Simulation summary

With DFT (PBEsol), we obtain for CSi [R-3m] a volume of 11 Å³ per atom. In experiments on CSi (R3m), the volume is 10.34 Å³/atom (diffraction).

With SOGGA, we obtain for CdSnGePAs [P1] a volume of 23 Å³ per atom.